Calculated properties

NbSSe (P-6m2, no. 187) | PBE+D3(BJ) | lattice constant a 3.361 Å | lattice constant c 23.80 Å
CuZnS2 (P-4m2, no. 115) | r2SCAN meta-GGA | lattice constant a 3.691 Å | lattice constant c 5.399 Å
In5AlP4As2 (Cm, no. 8), Pb-on-In substitution (PbIn) (site 5 of 5), 1 of 15 replaced | DFT (PBE) | lattice constant a 15.67 Å | lattice constant b 4.226 Å | lattice constant c 10.07 Å | mean distance from the doped site to its 4 nearest neighbours 2.746 Å | change in volume per atom 1.503 %
Mg2SnSiN4 (I-4, no. 82) | DFT (PBEsol) | lattice constant a 4.713 Å | lattice constant c 8.795 Å | density 4.275 g/cm³ | mean distance to the nearest neighbour 1.885 Å | shortest distance between two atoms 1.765 Å
TaNbO5 (P2/m, no. 10) | DFT (PBEsol) | lattice constant a 5.669 Å | lattice constant b 3.560 Å | lattice constant c 12.04 Å | density 4.838 g/cm³ | mean distance to the nearest neighbour 1.857 Å | β of the conventional cell 90.06 °
TaMo (Pm-3m, no. 221) | DFT (PBEsol) | lattice constant a 3.197 Å | density 14.07 g/cm³ | mean distance to the nearest neighbour 2.769 Å | shortest distance between two atoms 2.769 Å
HfPtSi (Pnma, no. 62) | DFT (PBE) | lattice constant a 6.603 Å | lattice constant b 3.904 Å | lattice constant c 7.580 Å [observed: a = 6.549, b = 3.883, c = 7.506 Å (powder XRD, on the paper's own axes)]
W3MoSe3Te5 (Pm, no. 6), P-on-Se substitution (PSe) (site 1 of 3), 1 of 6 replaced | PBE+D3(BJ) | lattice constant a 6.199 Å | lattice constant b 3.398 Å | lattice constant c 13.07 Å | mean distance from the doped site to its 3 nearest neighbours 2.454 Å | change in volume per atom -0.940 %
2H delafossite GaCuO2 | DFT (PBE) | lattice constant a 3.017 Å | lattice constant c 11.54 Å | density 6.032 g/cm³ | mean distance to the nearest neighbour 1.905 Å | shortest distance between two atoms 1.868 Å [observed: GaCuO2 (R-3m): density = 6.034 g/cm³ (X-ray)]
Li3Ag (P63/mmc, no. 194) | DFT (PBEsol) | lattice constant a 5.700 Å | lattice constant c 4.641 Å
Sr2SnS4 (Ama2), Pb substituting for Sn, 1 in 4 | r2SCAN meta-GGA | lattice constant a 10.08 Å | lattice constant b 10.44 Å | lattice constant c 7.309 Å | mean distance from the doped site to its 4 nearest neighbours 2.502 Å | change in volume per atom 0.438 %
cubic perovskite RbMgH3, Ba-on-Rb substitution (BaRb), 1 of 8 replaced | DFT (PBEsol) | lattice constant a 4.096 Å | mean distance from the doped site to its 12 nearest neighbours 2.789 Å | change in volume per atom 2.189 %